rhombohedral intermetallic CuZn5Ga4 in R-3m, No. 166 | HSE12s (remark: doubtful: the k-mesh, or the interpolation on it, may be too coarse) | electronic DOS in a window of about ±0.2 eV centered on the Fermi energy: 0.341 states/eV per atom
monoclinic C26H10F4S4 in P21/c, No. 14 | rev-vdW-DF2 | volume per atom: 11.2 Å3/atom; vs experiment: volume = 11.46 Å³/atom (113 K, diffraction)
rhombohedral magnesium titanium bromide (MgTiBr6) in R-3, No. 148 | HISS | calculated electronic band gap: 2.74 eV
trigonal Sn3Nb2SSe9 in P3m1, No. 156, under biaxial strain of +3% in the (0001) plane | DFT (r2SCAN) | electronic DOS in a window of about ±0.4 eV centered on the Fermi energy: 0.332 states/eV per atom
PdIrSi2 in P4mm | DFT (r2SCAN) | reflectance (589 nm): 45.10 % | n at 589 nm: 4.108 | extinction coefficient at 589 nm: 1.960 | n at 193 nm: 2.103 | extinction coefficient at 193 nm: 2.168
triclinic AlBrI2 in P-1, No. 2, at 4 GPa | HSE06+D3 | a: 6.639 Å | b-axis lattice constant: 6.871 Å | c: 7.387 Å | ρ: 4.786 g cm⁻³ | nearest-neighbor distance averaged over all atoms: 2.376 Å | shortest Br–neighbor distance in the first coordination shell: 2.244 Å
SnMgSe2 in Pmc21, on the lattice of PbMgSe2 | DFT (r2SCAN) | harmonic mean of the directional hole effective masses: 0.668 m_e
orthorhombic Ca3SiO in Pnma, No. 62, -2.25% strain along [100], no Poisson relaxation | hybrid DFT (HSE06) | nearest-neighbor distance averaged over all atoms: 2.494 Å | shortest Si–neighbor distance in the first coordination shell: 3.092 Å | maximum distance from Si to its first-shell neighbors: 3.582 Å